Computed values

compound & symmetry & case & measured & theory & calculated band gap [eV] \\
\hline
ScPtCuGa & F-43m & - & - & r2SCAN & 0.00 \\
tetragonal CdAgCsS$_2$ & I-4m2, No. 119 & - & CdAgCsS2 (alloy, I4/mmm): band gap = 2.42 eV (diffuse reflectance) & PBEsol & 0.97 \\
rhombohedral CdLaPO & R-3m, No. 166 & - & - & HSE06 & 2.14 \\
orthorhombic ZnPb$_3$SSe$_3$ & Amm2, No. 38 & under 2 GPa & - & GW (G0W0 from HSE06) & 0.75 \\
trigonal ordered W$_{0.5}$Mo$_{0.5}$Se$_{0.25}$Te$_{1.75}$ & P3m1, No. 156 & uniaxially strained by +2% along [1-100], zero transverse strain & - & GW (G0W0 from r2SCAN) & 0.69 \\
monoclinic tin selenide & P2$_1$/m, No. 11 & - & SnSe (orthorhombic distorted rocksalt): band gap = 0.9 eV & HSE06 & 0.95 \\
orthorhombic tantalum pentoxide & Pbam, No. 55 & uniaxial strain ε = +2% along [100] & unstrained Ta2O5 (phase not stated): band gap = 3.85 eV (crystalline) & r2SCAN & 3.44 \\
La2LuAlO6 & I4/m & - & - & SCAN+rVV10 & 3.59 \\
Cd3HgS4 & Amm2 & - & - & PBEsol & 0.52 \\
cubic calcium fluoride & Fm-3m, No. 225 & uniaxial strain ε = -0.5% along [111] & unstrained CaF2 (fluorite, Fm-3m): band gap = 12.0 eV & DD-r2SCANH & 12.71 \\
tetragonal GaZnRu$_2$ & I4/mmm, No. 139 & in the Fe$_2$ZnGa lattice & - & HSE06 & 0.00 \\
Fe2YO & Imma & - & - & HSE06 & 0.00 \\
monoclinic GeAs & C2/m & - & band gap = 0.8 eV (monoclinic layered, single crystal, 77 K, scanning tunnelling spectroscopy) & HSE06 & 0.91 \\
cubic Laves phase Ni$_2$Np & - & - & - & HSE06 & 0.00 \\
B3 magnesium telluride & - & uniaxial strain ε = -4.5% along [111] & unstrained MgTe (F-43m): band gap = 3.6 eV & revPBE0 & 3.83 \\
tetragonal TaTl$_2$KSe$_4$ & I-42m, No. 121 & in the RbTl$_2$TaSe$_4$ lattice & - & HSE06 & 2.84 \\
rhombohedral ordered AlAs$_{0.75}$Sb$_{0.25}$ & R3m, No. 160 & uniaxial strain ε = -1% along [0001] & - & HSEsol & 1.22 \\
tetragonal SnPt$_6$W & P4/mmm, No. 123 & - & - & AM05 & 0.00 \\
tetragonal AgGdOSe & P4/nmm, No. 129 & - & - & PBEsol+SOC & 0.87 \\
MgCdZn2O4 & R3m & +3% biaxial strain in the (11-20) plane, other dimensions held & - & SCAN & 0.65 \\
monoclinic Te$_2$O$_2$SeS & Pm, No. 6 & - & - & CAM-B3LYP & 4.96 \\
tetragonal Ni$_2$PtMn & P4/mmm, No. 123 & - & - & HSE03 & 0.00 \\
Hg2TeS & P1 & +1.2% uniaxial strain along [100] & - & AM05 & 0.74 \\
monoclinic FeY$_2$C$_2$ & C2/m, No. 12 & under biaxial strain of -1.5% in the (001) plane & - & PBEsol & 0.00 \\